DFT results

| crystal | symmetry | functional | volume [Å³/atom] | observed |
|---|---|---|---|---|
| YGa | Cmcm, no. 63 | PBEsol | 23.2 | volume = 23.79 Å³/atom (diffraction) |